First-principles data

compound & space group & system & measured & method & remark & result \\
\hline
ZnS2C2O6F6 & No. 148 & two-dimensional (2D) nanosheet, number of layers: 1 & - & r²SCAN+rVV10 & - & conduction band minimum below the vacuum level 1.48 eV \\
Nb2MoSiGe & No. 26 & - & - & HSE06 hybrid DFT & - & formation energy per atom -0.51 eV atom⁻¹ \\
(001)-oriented TaRh surface & No. 129 & 6.0-Å-thick slab & - & SevenNet-0 (machine-learned potential) & - & γ_surf 2.79 J/m2 \\
(100)-oriented LaRhNP surface & No. 129 & 3.9-Å-thick slab & - & PET-MAD-S 1.6 (machine-learned potential) & - & γ_surf 1.30 J/m2 \\
Ag2Mo2O7 & P-1 & - & band gap = 2.63 eV (diffuse reflectance) & HSE06 hybrid DFT & doubtful: this method may have relaxed the cell to another structure than the given one & computed maximum gap around the Fermi energy 3.442 eV; computed energy of the lowest unoccupied state relative to the highest occupied state 3.442 eV \\
(110)-oriented LaAu2 surface & No. 74 & 9.8-Å-thick slab & - & HSE12s & - & electron work function 3.35 eV \\
Cu2Sb-type manganese aluminum germanide & - & Fe replacing Ge, 1/8 substitution & - & GGA-PBEsol & - & substitution energy E_sub 0.65 eV \\
Na2Ga2SSe3 & C2 & neutral Ga vacancy, 48-atom cell, from the pure elements & - & GGA-PBEsol & - & energy of formation 3.50 eV \\
Ti6Ni2N & C2/m & - & - & GGA-PBEsol & - & bulk elastic modulus 158 GPa \\
SrCa2Mg9 & No. 166 & Y replacing Ca, 1/8 substitution & - & HSE06 hybrid DFT & - & density of states within about 0.4 eV of the Fermi energy 0.513 states/eV per atom \\
LiGaSeS & No. 24 & - & - & HSE06 hybrid DFT & - & median optical transition energy E_med 7.297 eV; mixing enthalpy with respect to I-42d LiGaS2 and I-42d LiGaSe2 5.493 meV atom⁻¹ \\
ordered Ga0.5Al0.5As0.5Sb0.5 & No. 25 & - & - & HISS & - & computed direct gap E_g,dir 1.495 eV \\
CaLaRh4In2 & No. 187 & neutral vacant Ca site, 32-atom supercell, elemental reference states & - & GGA-PBEsol & - & energy of formation 3.70 eV \\
K4Au4SeS7 & Imm2 & - & - & GGA-PBEsol & - & formation energy per atom -0.59 eV atom⁻¹ \\
K2PtAs2 & No. 15 & neutral As interstitial, periodic cell with 30 atoms & - & r²SCAN+rVV10 & doubtful: the cell isn't fully relaxed & cell spin magnetic moment 1 μ_B; largest on-site spin moment 0.147 μ_B \\
Ag5In2Sn2 & No. 2 & - & - & HSE06 hybrid DFT & - & computed band gap E_g 0.00 eV \\